| Compound | Symmetry | Theory | Remark | Result | observed |
|---|---|---|---|---|---|
| KGeSb | R3m | HSE06 | - | calculated minimum direct band gap 0.91 eV; bandgap calculated with spin–orbit coupling (SOC) 0.75 eV; calculated minimum direct band gap with spin-orbit coupling 0.83 eV | - |
| Zn2BrCl3 | Pmm2 | HSE06 | - | calculated minimum direct band gap 4.58 eV; bandgap calculated with spin–orbit coupling (SOC) 4.40 eV | - |
| C14H20N2O3S | P-1 | HSE06 | - | calculated minimum direct band gap 4.10 eV; bandgap calculated with spin–orbit coupling (SOC) 4.09 eV | - |
| CsLaTa2O7 | P4/mmm | HSE06 | - | calculated minimum direct band gap 4.07 eV; bandgap calculated with spin–orbit coupling (SOC) 3.84 eV; calculated minimum direct band gap with spin-orbit coupling 4.02 eV | - |
| C8H9ClO2 | Pnma | r²SCAN+rVV10 | - | calculated minimum direct band gap 3.96 eV | - |
| LiLa2Fe2Po2O12 | P3 | HSE06 | - | calculated minimum direct band gap 1.11 eV; bandgap calculated with spin–orbit coupling (SOC) 0.99 eV | - |
| K2Dy4Cu4S9 | C2/m | HSE06 | 4f levels left out | calculated minimum direct band gap 1.99 eV | - |
| C10H24CoN2O16S2 | P-1 | HSE06 | - | calculated minimum direct band gap 4.33 eV | - |
| iron(II) perrhenate (FeRe2O8) | C2/m | HSE06 | - | calculated minimum direct band gap 2.27 eV; bandgap calculated with spin–orbit coupling (SOC) 2.00 eV | - |
| Y2MnO2Se2 | Cmc21 | HSE06 | - | calculated minimum direct band gap 2.72 eV | - |
| In2CrVO6 | R3 | r²SCAN+U | - | calculated minimum direct band gap 1.50 eV | - |
| BaCa2MgSi2O8 | P-3 | GW (G0W0 from r²SCAN) | - | calculated minimum direct band gap 8.22 eV; quasiparticle residue at the top of the valence band 0.79; quasiparticle residue at the bottom of the conduction band 0.86; bandgap calculated with spin–orbit coupling (SOC) 8.12 eV; calculated minimum direct band gap with spin-orbit coupling 8.21 eV | - |
| C8H18N4O4 | P21/c | HSE06 | - | calculated minimum direct band gap 4.58 eV; bandgap calculated with spin–orbit coupling (SOC) 4.58 eV | - |
| WO(Se2O5)(SeO3) | Cc | HSE06 | - | calculated minimum direct band gap 3.68 eV; bandgap calculated with spin–orbit coupling (SOC) 3.55 eV; calculated minimum direct band gap with spin-orbit coupling 3.65 eV | - |
| Rb2K2ZnAs2 | R-3m | r²SCAN+rVV10 | - | calculated minimum direct band gap 1.18 eV | - |
| C11H10Cl2N4OZn | Fdd2 | HSE06 | - | calculated minimum direct band gap 4.46 eV; bandgap calculated with spin–orbit coupling (SOC) 4.46 eV | - |
| C16H18N2O9 | P1 | r²SCAN+rVV10 | - | calculated minimum direct band gap 3.11 eV | - |
| UO2Cl | Cmcm | HSE06 | - | calculated minimum direct band gap 3.28 eV | - |
| CuCdPtO4 | Imma | HSE06 | - | calculated minimum direct band gap 2.85 eV; bandgap calculated with spin–orbit coupling (SOC) 2.76 eV | - |
| Ra2ZrSe4 | I4/mmm | HSE06 | - | calculated minimum direct band gap 1.12 eV; bandgap calculated with spin–orbit coupling (SOC) 0.94 eV; calculated minimum direct band gap with spin-orbit coupling 0.94 eV | - |
| sodium yttrium sulfide (NaYS2) | R-3m | HSE06 | - | calculated minimum direct band gap 4.17 eV; bandgap calculated with spin–orbit coupling (SOC) 3.23 eV | NaYS2 (R-3m): band gap 4.01 eV (doped, band edge in photoluminescence excitation) |
| CsSb4O6Cl | P6/mmm | HSE06 | - | calculated minimum direct band gap 4.03 eV; bandgap calculated with spin–orbit coupling (SOC) 3.93 eV; calculated minimum direct band gap with spin-orbit coupling 4.04 eV | - |
| Rb2Zn2SbAs | P-6m2 | HSE06 | - | calculated minimum direct band gap 0.33 eV; bandgap calculated with spin–orbit coupling (SOC) 0.14 eV; calculated minimum direct band gap with spin-orbit coupling 0.14 eV | - |
| K4Br3Cl | Pm-3m | HSE06 | - | calculated minimum direct band gap 5.85 eV; bandgap calculated with spin–orbit coupling (SOC) 5.69 eV; calculated minimum direct band gap with spin-orbit coupling 5.69 eV | - |
| Rb3PuF7 | Cm | HSE06 | - | calculated minimum direct band gap 4.17 eV | - |
| Cs2Rb2BeSb2 | R-3m | HSE06 | - | calculated minimum direct band gap 1.65 eV; bandgap calculated with spin–orbit coupling (SOC) 1.47 eV; calculated minimum direct band gap with spin-orbit coupling 1.47 eV | - |
| USn2S4 | Pbam | HSE06 | - | calculated minimum direct band gap 1.66 eV | - |
| ZnSn(BO3)2 | R-3 | HSE06 | - | calculated minimum direct band gap 5.54 eV; bandgap calculated with spin–orbit coupling (SOC) 5.14 eV; calculated minimum direct band gap with spin-orbit coupling 5.54 eV | - |
| KLaMnTe3 | Cmcm | HSE06 | - | calculated minimum direct band gap 2.42 eV; bandgap calculated with spin–orbit coupling (SOC) 2.14 eV | - |
| Cs2OsO4 | Cmcm | r²SCAN+rVV10 | - | calculated minimum direct band gap 1.44 eV; bandgap calculated with spin–orbit coupling (SOC) 1.27 eV | - |
| NH4CuWSe4 | P1 | r²SCAN+rVV10 | - | calculated minimum direct band gap 1.65 eV; bandgap calculated with spin–orbit coupling (SOC) 1.17 eV | - |
| TiSnO4 | I-4m2 | HSE06 | - | calculated minimum direct band gap 4.32 eV; bandgap calculated with spin–orbit coupling (SOC) 3.95 eV; calculated minimum direct band gap with spin-orbit coupling 4.32 eV | - |